{"compound": "MgSn2CdS4", "space_group": "Cmmm", "method": "r2SCAN", "longest Sn–X distance (X = first-shell neighbor) [Å]": 2.795}
{"compound": "chalcopyrite MgSnAs2", "method": "PET-OMat-S (machine-learned potential)", "remark": "without LO-TO splitting", "ω_max(Γ) [cm⁻¹]": 273}
{"compound": "Ti4Si3Ge", "space_group": "P2/m", "system": "at 5 GPa", "method": "PBEsol", "mean density of states in a window of roughly ±0.2 eV centred on EF [states/eV per atom]": 0.570}
{"compound": "TiPtSe2Te2", "space_group": "P-3m1", "system": "at 1 GPa", "method": "r2SCAN+rVV10", "mean density of states in a window of roughly ±0.2 eV centred on EF [states/eV per atom]": 0.475, "spin polarization near the Fermi level [%]": 61.92, "largest single-site spin moment (m_max) [μB]": 0.328}
{"compound": "TiOF2 (titanium oxyfluoride)", "space_group": "P4/mmm, tetragonal", "system": "at 1.5 GPa", "method": "WC", "calculated E_gap [eV]": 2.18, "observed": "TiOF2 (cubic, Pm-3m) at ambient pressure: band gap 2.97 eV (powder, UV-Vis diffuse reflectance)"}
{"compound": "Mn3Fe3Ga2", "space_group": "C2/m", "system": "+0.8% biaxial strain in the (010) plane", "method": "PBEsol", "cell volume per atom [A^3/atom]": 11.6}
{"compound": "LuYO3", "space_group": "P3m1, trigonal", "system": "biaxially strained by -1% in the (0001) plane", "method": "GW (G0W0 from PBE)", "remark": "doubtful: the result may have an error that comes from the set-up or the analysis", "calculated E_gap [eV]": 4.35}
{"compound": "Cu2FeSnS4 (CFTS)", "space_group": "Fmm2, orthorhombic", "system": "uniaxial strain ∥ [100]: +1.5%", "method": "r2SCAN", "cell volume per atom [A^3/atom]": 19.9, "observed": "unstrained Cu2FeSnS4 (P-42m): volume 19.84 Å³/atom (diffraction)"}
{"compound": "MgSnN2 (magnesium tin nitride)", "space_group": "P3m1, trigonal", "method": "SevenNet-l3i5 (machine-learned potential)", "modulus of rigidity (Hill average) [GPa]": 51.80, "Young's modulus (Voigt–Reuss–Hill average) [GPa]": 133.6, "stiffness matrix element C11 [GPa]": 189.7, "stiffness matrix element C12 [GPa]": 86.13, "stiffness matrix element C13 [GPa]": 57.80, "stiffness matrix element C33 [GPa]": 174.8}
{"compound": "Nb2Zr3O10", "space_group": "R-3m, rhombohedral", "system": "at 2 GPa", "method": "PBE", "remark": "doubtful", "mean density of states in a window of roughly ±0.4 eV centred on EF [states/eV per atom]": 0.497}
{"compound": "2H-gallium phosphide", "method": "GW (G0W0 from PBE)", "calculated E_gap [eV]": 2.13, "observed": "GaP (P63mc): band gap 2.19 eV (nanostructure, film, 10 K, photoluminescence excitation)"}
{"compound": "Mg2ZnCl6", "space_group": "C2/m, monoclinic", "method": "PBE+D3(BJ)", "hole effective mass (harmonic mean over directions) [m0]": 1.487, "modulus of rigidity (Hill average) [GPa]": 12.66, "Young's modulus (Voigt–Reuss–Hill average) [GPa]": 32.18, "Hill-averaged Poisson ratio": 0.271}